| compound | space group | expt. | theory | remark | result |
|---|---|---|---|---|---|
| 2H-barium manganite | P63/mmc, no. 194 | ordered moment 1.31 μB (for Mn, 1.7 K, neutron powder diffraction) | GGA-PBEsol | - | largest spin moment on one atom 2.683 μB; energy relative to the P63mc structure 0.36 meV/atom |
| MnNbO4 | Cmmm, no. 65 | - | r2SCAN meta-GGA | not the ground state | largest spin moment on one atom 3.681 μB |